Relaxed structures from a DFT study of interstitial W in BAs (F-43m)

They can include metastable forms and reference structures, such as a clean host or a free molecule. Learned potentials proposed many of the starting structures, and made any amorphous part.

A periodic cell (As27B27W), relaxed in DD-RSH-CAM with forces of up to 0.33 eV/Å left:
55
Lattice="-7.1767 0 7.1767 0 7.1767 7.1767 -7.1767 7.1767 0" pbc="T T T"
B -2.402 2.402 0.022
B -4.823 4.813 0.034
B -2.391 0.021 2.408
B -4.798 2.408 2.416
B -0.07 2.357 2.357
B -7.175 4.83 2.404
B -2.411 4.79 2.405
B -4.823 7.144 2.358
As -3.599 3.6 3.604
As -5.988 6.003 3.596
As -8.385 8.372 3.599
B -4.911 9.447 4.715
B -4.816 0.036 4.83
B -7.171 2.396 4.827
B -2.405 2.4 4.802
B -4.793 4.797 4.803
B -0.034 4.795 4.812
B -7.146 7.223 4.808
B -2.4 7.166 4.813
B -9.507 4.912 4.915
As -5.987 3.599 5.999
As -8.292 6.037 6.026
As -3.595 5.994 5.997
As -10.774 8.377 5.996
As -5.987 8.398 6.035
As -8.385 10.777 5.997
B -4.81 2.372 7.164
B -7.158 4.795 7.222
B -2.388 4.814 7.17
B -9.572 7.187 7.199
B -4.78 7.185 7.215
B -0.028 7.183 7.18
B -7.198 9.593 7.218
As -10.778 10.762 8.228
As -8.392 3.592 8.369
As -10.784 5.984 8.368
As -5.977 5.993 8.413
As -13.178 8.372 8.363
As -8.388 8.383 8.4
As -3.595 8.388 8.389
As -5.999 10.786 8.392
As -8.392 13.17 8.382
B -4.842 4.739 9.522
B -7.188 7.188 9.609
B -9.53 9.594 9.562
As -13.357 10.712 10.745
As -8.39 5.986 10.779
As -10.834 8.212 10.762
As -5.992 8.387 10.79
W -10.84 10.745 10.765
As -8.253 10.794 10.775
As -10.711 13.301 10.864
As -8.402 8.393 13.158
As -13.175 13.159 13.159
As -10.682 10.911 13.298

A periodic cell (As27B27W, charge -1, net moment 1 μB), relaxed in DD-RSH-CAM with forces of up to 0.14 eV/Å left:
55
Lattice="-7.1767 0 7.1767 0 7.1767 7.1767 -7.1767 7.1767 0" pbc="T T T"
B -2.411 2.393 0.016
B -4.811 4.792 0.018
B -0.064 2.373 2.345
B -4.829 7.135 2.343
B -4.798 2.402 2.425
B -7.161 4.838 2.411
B -2.416 4.784 2.4
B -9.534 7.226 2.409
As -3.604 3.596 3.608
As -5.984 6.014 3.604
As -8.359 8.395 3.605
B -5.018 9.348 4.718
B -4.803 0.032 4.822
B -7.172 2.396 4.823
B -4.793 4.803 4.806
B -7.147 7.228 4.823
B -2.425 7.169 4.802
B -9.573 9.584 4.806
B -7.204 11.947 4.803
B -9.491 4.896 4.89
As -5.992 3.606 5.998
As -8.323 6.049 6.001
As -3.602 5.996 6.005
As -10.77 8.385 5.998
As -8.378 10.776 6.006
As -6.002 8.373 6.096
B -4.802 2.4 7.175
B -7.188 4.793 7.211
B -2.372 4.827 7.167
B -9.58 7.187 7.207
B -4.8 7.16 7.246
B -7.217 9.578 7.246
As -10.757 10.794 8.238
As -8.404 3.587 8.359
As -10.79 5.973 8.359
As -5.991 5.964 8.423
As -13.176 8.379 8.353
As -8.406 8.381 8.421
As -3.599 8.381 8.393
As -5.998 10.779 8.395
As -8.373 13.182 8.38
B -4.655 4.934 9.523
B -9.467 9.686 9.533
B -7.198 7.174 9.612
As -8.399 5.974 10.777
As -10.924 8.208 10.799
As -5.996 8.382 10.79
As -13.342 10.621 10.805
W -10.864 10.695 10.778
As -8.252 10.806 10.782
As -10.74 13.312 10.78
As -8.41 8.389 13.142
As -13.164 13.144 13.141
As -10.663 10.897 13.266
B -7.192 7.184 14.334

A periodic cell (As27B27W, charge +4, net moment 2 μB), relaxed in DD-RSH-CAM with forces of up to 0.15 eV/Å left:
55
Lattice="-7.1767 0 7.1767 0 7.1767 7.1767 -7.1767 7.1767 0" pbc="T T T"
B -2.362 2.362 0.02
B -4.814 4.811 0.02
B -7.176 7.175 0.021
B -2.36 0.028 2.366
B -4.782 2.394 2.396
B -0.032 2.362 2.362
B -7.145 4.81 2.362
B -2.395 4.78 2.396
B -4.816 7.145 2.366
As -3.588 3.587 3.586
As -5.975 5.97 3.595
As -8.379 8.38 3.595
B -7.177 7.175 4.748
B -4.823 0.028 4.828
B -7.149 2.353 4.827
B -2.4 2.4 4.78
B -9.491 4.849 4.784
B -4.777 4.774 4.78
B -0.027 4.82 4.827
B -2.353 7.145 4.828
B -4.862 9.5 4.783
As -5.976 3.592 5.974
As -8.339 6.016 6.036
As -3.592 5.969 5.976
As -6.014 8.334 6.036
As -10.761 8.381 5.976
As -8.377 10.758 5.974
B -4.822 2.359 7.148
B -2.354 4.814 7.148
B -7.168 4.757 7.179
B -9.596 7.185 7.181
B -4.757 7.165 7.18
B -7.185 9.593 7.179
As -10.765 10.763 8.174
As -8.378 3.596 8.379
As -10.759 5.973 8.382
As -6.003 6.005 8.361
As -8.35 8.345 8.361
As -13.161 8.369 8.376
As -3.595 8.377 8.382
As -5.975 10.754 8.379
As -8.368 13.158 8.376
B -4.801 4.787 9.493
B -9.553 9.562 9.493
B -7.177 7.175 9.596
As -8.378 5.972 10.766
As -10.783 8.184 10.79
As -5.975 8.378 10.766
As -13.344 10.749 10.783
W -10.765 10.763 10.771
As -8.186 10.778 10.783
As -10.746 13.342 10.791
As -8.362 8.359 13.173
As -13.168 13.167 13.173
As -10.764 10.763 13.333

A periodic cell (As27B27W, charge -2), relaxed in DD-RSH-CAM with forces of up to 0.11 eV/Å left:
55
Lattice="-7.1767 0 7.1767 0 7.1767 7.1767 -7.1767 7.1767 0" pbc="T T T"
B -2.383 2.374 0.034
B -4.786 4.798 0.033
B -7.177 7.173 0.018
B -2.389 0.016 2.383
B -0.023 2.39 2.383
B -7.154 4.784 2.381
B -4.792 7.153 2.381
As -3.587 3.586 3.575
As -5.984 5.98 3.577
As -8.374 8.368 3.577
B -4.794 0.022 4.816
B -7.151 2.357 4.811
B -4.787 4.777 4.787
B -0.027 4.813 4.819
B -7.177 7.176 4.778
B -2.381 7.151 4.808
B -9.568 9.571 4.79
B -9.498 4.757 4.926
B -4.841 9.595 4.929
As -5.982 3.587 5.979
As -8.381 5.994 5.961
As -3.592 5.966 5.981
As -10.761 8.386 5.985
As -5.975 8.363 5.956
As -8.375 10.761 5.984
B -4.795 2.39 7.166
B -7.189 4.792 7.158
B -2.387 4.781 7.168
B -9.563 7.187 7.179
B -4.789 7.169 7.172
B -7.16 9.561 7.162
As -8.372 3.597 8.348
As -5.988 5.974 8.333
As -8.355 8.373 8.341
As -10.759 10.75 8.259
As -5.977 10.754 8.348
As -10.749 5.992 8.356
As -13.152 8.381 8.376
As -3.601 8.36 8.354
As -8.382 13.143 8.376
B -7.171 7.172 9.546
B -9.564 4.787 9.574
B -4.879 4.904 9.612
B -9.505 9.453 9.574
B -4.787 9.562 9.573
As -10.724 8.232 10.721
W -10.765 10.762 10.744
As -10.81 13.292 10.73
As -8.37 5.987 10.759
As -5.978 8.36 10.759
As -13.306 10.789 10.766
As -8.229 10.753 10.774
As -8.382 8.37 13.156
As -13.146 13.153 13.159
As -10.76 10.761 13.299

A periodic cell (As27B27W, charge +3, net moment 1 μB), relaxed in DD-RSH-CAM:
55
Lattice="-7.1767 0 7.1767 0 7.1767 7.1767 -7.1767 7.1767 0" pbc="T T T"
B -2.369 2.37 0.012
B -4.808 4.803 0.012
B -7.177 7.175 0.007
B -2.361 0.025 2.363
B -4.781 2.394 2.397
B -0.031 2.358 2.361
B -7.145 4.815 2.361
B -2.395 4.779 2.397
B -4.816 7.148 2.362
As -3.588 3.587 3.585
As -5.978 5.977 3.594
As -8.375 8.373 3.595
B -4.811 0.022 4.819
B -7.152 2.364 4.821
B -2.398 2.397 4.782
B -4.778 4.776 4.782
B -0.025 4.809 4.821
B -9.467 4.875 4.778
B -7.176 7.175 4.766
B -2.365 7.15 4.819
B -4.886 9.475 4.778
As -5.976 3.59 5.977
As -3.591 5.973 5.976
As -10.762 8.377 5.976
As -8.377 10.759 5.977
As -8.333 6.02 6.056
As -6.02 8.33 6.056
B -4.82 2.355 7.14
B -2.357 4.817 7.14
B -7.16 4.759 7.193
B -9.593 7.192 7.193
B -4.76 7.158 7.193
B -7.193 9.591 7.193
As -10.765 10.763 8.154
As -8.378 3.592 8.377
As -10.761 5.972 8.378
As -5.991 5.995 8.385
As -13.163 8.366 8.365
As -8.361 8.355 8.385
As -3.592 8.378 8.378
As -5.975 10.758 8.377
As -8.367 13.16 8.366
B -4.773 4.75 9.477
B -9.581 9.598 9.477
B -7.176 7.175 9.6
As -8.379 5.972 10.767
As -10.824 8.19 10.813
As -5.975 8.378 10.767
As -13.34 10.709 10.808
W -10.765 10.763 10.754
As -8.19 10.818 10.808
As -10.705 13.336 10.814
As -8.368 8.365 13.16
As -13.163 13.161 13.16
As -10.765 10.764 13.293

A periodic cell (As27B27W, charge +2, net moment 2 μB), relaxed in DD-RSH-CAM with forces of up to 0.11 eV/Å left:
55
Lattice="-7.1767 0 7.1767 0 7.1767 7.1767 -7.1767 7.1767 0" pbc="T T T"
B -2.366 2.368 0.025
B -4.811 4.806 0.026
B -7.177 7.174 0.008
B -2.364 0.024 2.368
B -4.781 2.394 2.401
B -0.029 2.36 2.366
B -7.149 4.812 2.368
B -2.395 4.779 2.401
B -4.814 7.148 2.368
As -3.588 3.586 3.588
As -5.979 5.978 3.589
As -8.374 8.371 3.589
B -4.808 0.021 4.821
B -7.155 2.368 4.821
B -2.395 2.393 4.784
B -4.781 4.779 4.784
B -0.022 4.806 4.82
B -9.496 4.851 4.815
B -7.176 7.175 4.769
B -2.369 7.152 4.82
B -4.857 9.502 4.81
As -5.98 3.59 5.978
As -8.338 6.011 6.025
As -3.592 5.976 5.977
As -6.012 8.339 6.023
As -10.761 8.373 5.978
As -8.374 10.76 5.977
B -4.816 2.359 7.142
B -2.361 4.812 7.143
B -7.167 4.767 7.191
B -9.585 7.183 7.19
B -4.766 7.168 7.189
B -7.184 9.585 7.189
As -10.765 10.761 8.171
As -8.375 3.59 8.376
As -10.763 5.974 8.376
As -5.993 5.996 8.375
As -13.161 8.368 8.366
As -8.358 8.355 8.374
As -3.589 8.376 8.376
As -5.978 10.761 8.376
As -8.37 13.158 8.366
B -4.795 4.772 9.488
B -9.566 9.569 9.487
B -7.176 7.175 9.6
W -10.767 10.763 10.745
As -8.377 5.974 10.769
As -10.797 8.203 10.786
As -5.976 8.377 10.769
As -13.327 10.732 10.783
As -8.206 10.797 10.788
As -10.727 13.323 10.794
As -8.37 8.368 13.162
As -13.16 13.159 13.162
As -10.763 10.766 13.309

A periodic cell (As27B27W, charge +2), relaxed in DD-RSH-CAM with forces of up to 0.25 eV/Å left:
55
Lattice="-7.1767 0 7.1767 0 7.1767 7.1767 -7.1767 7.1767 0" pbc="T T T"
B -2.371 2.373 0.006
B -4.805 4.8 0.006
B -2.348 0.025 2.36
B -0.033 2.343 2.357
B -4.779 2.396 2.398
B -7.147 4.828 2.36
B -2.397 4.777 2.397
B -4.83 7.145 2.357
As -3.588 3.587 3.588
As -5.986 5.985 3.594
As -8.368 8.364 3.594
B -4.795 0.015 4.797
B -7.158 2.378 4.8
B -2.394 2.393 4.784
B -4.782 4.78 4.784
B -0.02 4.795 4.8
B -9.437 4.909 4.797
B -7.175 7.177 4.793
B -2.381 7.156 4.798
B -4.912 9.443 4.782
As -5.984 3.591 5.975
As -3.592 5.981 5.974
As -10.761 8.368 5.973
As -8.37 10.759 5.975
As -8.327 6.021 6.09
As -6.018 8.337 6.086
B -4.822 2.353 7.128
B -2.358 4.818 7.13
B -7.152 4.761 7.216
B -9.59 7.198 7.214
B -4.762 7.154 7.213
B -7.199 9.59 7.215
As -10.768 10.761 8.139
As -13.168 8.361 8.347
As -8.364 13.163 8.348
As -8.377 3.584 8.378
As -10.768 5.974 8.378
As -5.976 5.98 8.406
As -8.376 8.372 8.406
As -3.584 8.376 8.379
As -5.975 10.767 8.379
B -4.772 4.732 9.488
B -9.597 9.601 9.489
B -7.176 7.175 9.603
W -10.761 10.766 10.741
As -8.38 5.972 10.765
As -10.878 8.203 10.817
As -5.972 8.378 10.766
As -13.327 10.662 10.808
As -8.207 10.87 10.817
As -10.647 13.319 10.825
As -8.375 8.373 13.136
As -13.155 13.153 13.136
As -10.758 10.77 13.27
B -7.177 7.174 14.332
